DFT results

HSE06 hybrid DFT predicts that MgZnO2 [R-3m] has a theoretical minimum direct band gap of 3.97 eV and a theoretical band-gap energy (incl. SOC) of 3.47 eV. As measured, MgZnO2 (alloy, P63mc) has a band gap of 4.5 eV (film).
HSE06 hybrid DFT predicts that SrBe2Si2O7 [Pmn2_1] has a theoretical minimum direct band gap of 7.73 eV and a theoretical band-gap energy (incl. SOC) of 7.35 eV.